DFT results

Experimentally, BaSnO3 (Pm-3m) has a volume of 13.87 Å³/atom (diffraction). When BaSnO3 [I4/m] is calculated with DFT (PBE), the atomic volume is 17.6 Å^3/atom.